DFT results

* tetragonal LuTlLi2O4 in I-4m2: r2SCAN meta-GGA formation energy -2.19 eV per atom
* LuGaS2 in R3m: an independent-particle absorption spectrum (r²SCAN, shifted to HSE06's gap) electronic permittivity by independent particles 7.48, long-wave birefringence by independent particles 0.122, long-wave refractive index by independent particles 2.73, spread of the onset of absorption between polarisations 0.11 eV, computed height of the onset of absorption above the band gap 1.27 eV
* LiClF2 in I-42d: r²SCAN+rVV10 volume 14.8 Å³ per atom
* LiCdGaF6 in P312: r2SCAN meta-GGA density 4.75 g/cm³, energy above competing phases -15 meV/atom, cohesive energy 4.05 eV/atom
* Heusler InPd2Y: r2SCAN meta-GGA logarithmic mean energy of the phonons that couple in r2SCAN 7.2 meV, London penetration depth without defects in r2SCAN 42 nm, coherence length without defects in r2SCAN 480 nm, spread of the superconducting gap over the Fermi surface in r2SCAN 50 %, product of λ and the phonons' mean square energy 55 meV²
* AgTiO(AsO4) in P21/c: r2SCAN meta-GGA computed Kane energy of the transition across the least direct gap 0.03 eV
* Cs2AlBS4 in Fddd: r²SCAN+rVV10 density 3.18 g/cm³, cohesive energy 4.25 eV/atom
* orthorhombic PtMgGe in Pnma: r²SCAN, from the optical spectrum plasma energy of the free electrons 5.13 eV
* tetragonal In8IrLa2 in P4/mmm: r2SCAN meta-GGA volume 25.2 Å³ per atom [lab value: volume = 24.79 Å³/atom (293 K, diffraction)]
* trigonal SbAsBr6 in P31c: r²SCAN+D3 density 3.98 g/cm³
* tetragonal hafnium chloronitride (HfNCl) in P4/nmm: r²SCAN+rVV10 formation energy -1.95 eV per atom
* tetragonal Bi2YO4Cl in P4/mmm: r²SCAN+rVV10 frequency of ²⁰⁹Bi's highest NQR line 45.01 MHz
* rhombohedral Hg6PF9Te4 in R3: r2SCAN meta-GGA computed Kane energy of the transition across the least direct gap 0.03 eV
* RbSb(PF6)F3 in R3m, gap: G0W0: the Bethe-Salpeter equation (on r²SCAN's bands) binding energy of the lowest singlet exciton by the Bethe-Salpeter equation 3.076 eV, height of the first bright exciton above the lowest singlet 0.000 meV, separation of the lowest singlet from the first that isn't dark 0.000 meV, total oscillator strength of the first bright exciton 2.13 per nm³, best-polarised oscillator strength of the first bright exciton 3.2 per nm³, height of the lowest singlet exciton above the lowest triplet 1902.1 meV
* cubic Au2NaSb in Fm-3m: r2SCAN meta-GGA formation energy -0.18 eV per atom
* cubic PbTlAu in F-43m: r²SCAN with the coupling to phonons Sommerfeld coefficient γ in r2SCAN 5.46 mJ/(mol K²)